First-principles data

compound, symmetry, case, expt., theory, remark, result
Ga₂In₃N₅, "I4/mmm, no. 139", -, -, DFT-PBEsol, -, volume 11.5 Å³ per atom
Fe₂Co₂Ni₅, "C2/m, no. 12", -, -, DFT-r2SCAN, -, net moment 1.41 μB per atom
In₃Te₄, "R3̄m, no. 166", uniaxially strained by -3% along [0001], -, rVV10, -, volume 32.0 Å³ per atom
BaY₂O₂, "I4/mmm, no. 139", -, -, SevenNet-l3i5 (machine-learned potential), doubtful: it relaxed to a cell whose proportions differ from the given one's by over 8%, lowest optical phonon at the zone centre (negative if imaginary) 62.34 cm⁻¹
Ta₂SnO₆, "C2/c, no. 15", P = 5 GPa, -, DFT-r2SCAN, doubtful, mean electron mass 1.53 electron masses
C4H5N3O2, P1, -2% uniaxial strain along [010], "unstrained C4H5N3O2 (P1): volume 9.69 Å³/atom (105 K, diffraction)", HSE06+D3, -, volume 9.4 Å³ per atom
PuGe₃, "P4/mmm, no. 123", -, -, HISS, -, net moment 0.00 μB per atom
In₄GaN₅, "I4̄, no. 82", -, -, SevenNet-l3i5+D3(BJ) (machine-learned potential), -, shear modulus (Hill average) 53.23 GPa; Young's modulus (Hill average) 141.7 GPa; elastic constant C11 197.3 GPa; elastic constant C12 101.7 GPa; elastic constant C13 121.3 GPa; elastic constant C33 177.6 GPa
Mn2AlGaGe2, Imma, spins alternating (110) planes, -, MVS, -, net moment 0.00 μB per atom
Sc6Co3AsP2, C2, -, -, r2SCAN+SOC, -, density of states within about 0.4 eV of the Fermi level 0.657 states/eV per atom
K₂SiAs₂, "Ibam, no. 72", -, -, DFT-HSE06, -, computed smallest direct gap 2.110 eV
BaLa₂Pt, "R3̄m, no. 166", -, -, DFT-HSE06, -, energy of formation -0.61 eV per atom
scandium(III) oxide, "C2/m, no. 12", -, Sc2O3 (Ia-3): band gap 6.0 eV (approximate), DFT-HSE06, -, computed band gap 5.51 eV
Nb2CrRh, P4/mmm, -, -, DFT-PBEsol, -, computed band gap 0.00 eV
LaCo₁₂B₆, "R3̄m, no. 166", -, -, DFT-PBEsol, -, energy of formation -0.40 eV per atom
orthorhombic tridymite (silicon(IV) oxide), "C222₁, no. 20", "+2.4% biaxial strain in (010), no Poisson relaxation", -, TM, -, "energy relative to the unstrained cell 1.098 meV/atom; mean in-plane stress, positive in tension 0.881 GPa"
wurtzite-stannite copper cadmium germanium sulfide, -, uniaxially strained by -1.6% along [001], "unstrained Cu2CdGeS4 (orthorhombic, Pmn21): band gap 2.05 eV", DFT-HSE06, -, computed band gap 1.81 eV
Au₂CuSn, "Fm3̄m, no. 225", P = 4 GPa, -, rSCAN, -, density of states within about 0.2 eV of the Fermi level 0.253 states/eV per atom; mean Fermi velocity 10.07 10⁵ m/s
C12H14Ru, P212121, at 4.5 GPa, -, HSE06+D3(BJ), doubtful: the cell isn't fully relaxed, computed band gap 4.04 eV
InTi4NiSe8, F-43m, on the lattice of InCr4NiSe8, -, vdW-DF2, -, computed band gap 0.00 eV
elemental nitrogen, "P6₃/mmc, no. 194", -, -, HSE06+D3, doubtful: two programs disagree under rev-vdW-DF2, volume 21.6 Å³ per atom
Sr₂Ir₄InGe₃, "P4̄m2, no. 115", -, -, PET-OMat-S (machine-learned potential), -, elastic constant C44 43.49 GPa; Poisson's ratio (Hill average) 0.339; longitudinal speed of sound in a polycrystal 3.990 km/s; transverse speed of sound in a polycrystal 1.967 km/s; elastic Debye temperature 242.2 K
V3Se2Te4, P-6m2, -, -, optB86b-vdW, doubtful: it includes the strain energy of another functional's geometry, energy of formation -0.40 eV per atom
LaNi₄Ag, "F4̄3m, no. 216", fixed LaPt₄Ag cell, -, DFT-HSE06, -, density of states within about 0.2 eV of the Fermi level 0.397 states/eV per atom; spin polarisation near the Fermi level -52.89 %; largest spin moment on one atom 0.769 μB